{"compound": "GeSi3", "space_group": "P3m1, trigonal", "method": "GFN1-xTB (tight binding)", "volume [Å³/atom]": 22.6}
{"compound": "HfTi3C4", "space_group": "Pm-3m", "method": "PBEsol", "volume [Å³/atom]": 10.6}
{"compound": "rock-salt TiN", "space_group": "Fm-3m", "system": "at 7.5 GPa", "method": "MEAM (force field)", "volume [Å³/atom]": 9.4, "experiment": "TiN (Fm-3m) at ambient pressure: volume 9.51 Å³/atom (diffraction)"}
{"compound": "AuCu3-type In3Y", "method": "r2SCAN", "volume [Å³/atom]": 24.6, "experiment": "volume 24.33 Å³/atom (diffraction)"}